Calculated properties

formula, space group, system, theory, remark, result, expt.
zinc orthostannate, Pbam, -, PBE, -, density 6.178 g/cm³; mean distance to the nearest neighbour 1.976 Å; lattice constant a 5.246 Å; lattice constant b 9.728 Å; lattice constant c 3.302 Å; mean distance from Zn to its 6 nearest neighbours 2.339 Å, "Zn2SnO4 (spinel, Fd-3m): density = 6.393 g/cm³ (X-ray density)"
PtPdSi, I-4m2, under +3% of biaxial strain in the (001) plane, PBEsol, -, lattice constant a 4.125 Å; lattice constant c 5.500 Å, -
Nb2CN, C2/m, "(100) surface, 20.0 Å film", PET-OMat-S (machine-learned potential), -, surface energy 1.08 J/m², -
SnGe2N4, P21/m, -, MACE-MPA-0+D3(BJ) (machine-learned potential), -, elastic Debye temperature 410.4 K, -
anti-NiAs-type niobium mononitride, -, "(10-10) surface, 7.8 Å film", PBEsol, -, density of states within about 0.2 eV of the Fermi level 0.462 states/eV per atom, -
Co4AlGa3, Im-3m, -, LDA, -, volume 11.1 Å³ per atom, -
Sb2STe2, R3m, -, PBE+D3(BJ), -, volume 28.3 Å³ per atom, -
TaTiRu2, P4/mmm, "(110) surface, 8.7 Å film", PET-OMat-S (machine-learned potential), -, surface energy 2.23 J/m², -
Laves phase CsBi2, -, "substitutional Sn on the Bi site (SnBi), 1 in 16", r2SCAN, doubtful: it includes the strain energy of another functional's geometry, substitution energy 0.64 eV, -
Mg3SSe2, P3m1, "Sb substituting for S, 1 in 4", HSE06+D3(BJ), -, calculated widest gap near the Fermi level 1.753 eV; calculated gap between filled and empty levels 0.000 eV; net spin moment of the cell 1 μB; largest spin moment on one atom 0.342 μB, -
Al2CS, R3m, -, PET-OMat-S (machine-learned potential), -, formation energy -0.47 eV per atom, -
ordered Al0.5Ga0.5N, R-3m, "(10-10) surface, 3.4 Å film", PBE, -, ionization energy 5.14 eV, -
WSSe, Cm, -, LDA, -, volume 18.6 Å³ per atom, -
MgHf2O5, Cmcm, -, PW91, doubtful: it includes the strain energy of another functional's geometry, formation energy -3.44 eV per atom, -
rhombohedral indium sesquioxide, -, "substitutional Sn on the In site (SnIn), 1 in 12", PBEsol, -, lattice constant a 5.536 Å; lattice constant c 14.57 Å; mean distance from the doped site to its 6 nearest neighbours 2.131 Å; change in volume per atom 0.799 %, -
hexagonal zinc telluride, P63mc, "(11-20) surface, 10.7 Å film", HSE06@PBE, -, calculated band gap 2.81 eV, "ZnTe (P63mc): optical gap = 3.13 eV (nanostructure, 1.5 nm, (11-20) face, UV-Vis absorption)"